DFT results

| formula | symmetry | case | method | remark | volume [Å^3/atom] | experiment |
|---|---|---|---|---|---|---|
| Na₂FCl | P4/mmm | - | LAK | - | 17.3 | - |
| AlSb (aluminum antimonide) | - | uniaxial [001] strain of -1.5% | SevenNet-0 (machine-learned potential) | - | 30.1 | unstrained AlSb (F-43m): volume 28.86 Å³/atom (diffraction) |
| SrMgAgN | F-43m | - | PET-OMat-S (machine-learned potential) | - | 19.8 | - |
| Ge₂InSbS₅ | R3m | - | rev-vdW-DF2 | - | 22.5 | - |
| CdHgI₄ (cadmium mercury iodide) | C2/m | - | PBE+D3(BJ) | - | 35.9 | - |
| intermetallic NiW | P4/mmm | - | rSCAN | - | 13.1 | - |
| Mn₇CuPt₂O₁₂ (manganese copper platinum oxide) | C2 | - | PBE+U | - | 12.7 | - |
| MoReSe₄ (molybdenum rhenium selenide) | P6̄m2 | - | PBE+D3(BJ) | - | 19.4 | - |
| InB₂N₃ | Fmm2 | - | r²SCAN+rVV10 | - | 10.8 | - |
| MgSn₅O₆ (magnesium tin oxide) | Cm | pressurized to 20 GPa | PBE+D3(BJ) | - | 13.3 | - |
| ThZn2 | P6/mmm | - | DFT (r2SCAN) | - | 21.5 | volume 21.23 Å³/atom (diffraction) |
| Ge₅Si | Imm2 | - | PET-OMat-S (machine-learned potential) | - | 23.2 | - |
| InAlSb₂ (indium aluminum antimonide) | Cm | uniaxial [010] strain of +2% | DFT (PBEsol) | - | 25.4 | - |
| AlB₂As₃ | P3m1 | - | DFT (r2SCAN) | - | 16.6 | - |
| Cu₂ScGaO₄ (copper scandium gallium oxide) | P3̄1m | - | DFT (PBE) | - | 12.2 | - |
| YSc2GaN4 | P1 | - | PET-OMat-S (machine-learned potential) | - | 12.3 | - |
| SnGeSeTe | Pmm2 | +0.75% biaxial strain in the (001) plane | DFT (LDA) | - | 27.1 | - |
| TaNbSi₂ (tantalum niobium silicide) | R3̄m | pressurized to 8 GPa | DFT (r2SCAN) | - | 16.2 | - |
| Mg4SnSiO8 | F-43m | - | DFT (PBE) | - | 10.7 | - |
| HfZr₂TiO₈ (hafnium zirconium titanium oxide) | C222 | - | DFT (r2SCAN) | - | 13.5 | - |
| In₄PAsSb₂ | R3m | ε_biax = -1% in the (0001) plane | DFT (PBE) | - | 32.2 | - |
| Mg₃Sb₂ (magnesium antimonide) | P3̄m1 | uniaxial [0001] strain of +0.8% | DFT (PBEsol) | - | 25.9 | unstrained Mg3Sb2 (P-3m1): volume 26.18 Å³/atom (diffraction) |
| SrPb | Cmcm | - | DFT (r2SCAN) | - | 36.6 | volume 35.66 Å³/atom (diffraction) |
| GeSi₇C₈ | Cm | - | SevenNet-0 (machine-learned potential) | - | 10.7 | - |
| Ga₂InP₂Sb | P3m1 | - | PET-OMAD-S (machine-learned potential) | - | 24.5 | - |
| Zr₃Mo₂N₅ (zirconium molybdenum nitride) | R3̄m | pressurized to 6 GPa | DFT (PBEsol) | - | 10.8 | - |
| hexagonal RbMgF3 | P63/mmc | -1.2% biaxial strain in the (0001) plane | PET-OMat-S (machine-learned potential) | - | 14.4 | - |
| TiB (titanium boride) | Pnma | ε_biax = +0.5% in the (001) plane | PET-OMat-S (machine-learned potential) | - | 10.8 | unstrained TiB (Pnma): volume 10.67 Å³/atom (diffraction) |
| K3S2O | P3 | +0.8% biaxial strain in the (0001) plane | SevenNet-l3i5 (machine-learned potential) | - | 27.3 | - |
| intermetallic LaMnPb₂ | I4/mmm | - | PET-OMat-S (machine-learned potential) | not the ground state | 27.7 | - |
| VSn2 | Fddd | - | MACE-MPA-0 (machine-learned potential) | - | 20.4 | volume 20.24 Å³/atom (diffraction) |
| Ta₂O₅ (tantalum oxide) | Pmm2 | - | DFT (PBEsol) | - | 12.4 | Ta2O5 (Pmmm): volume 12.73 Å³/atom (diffraction) |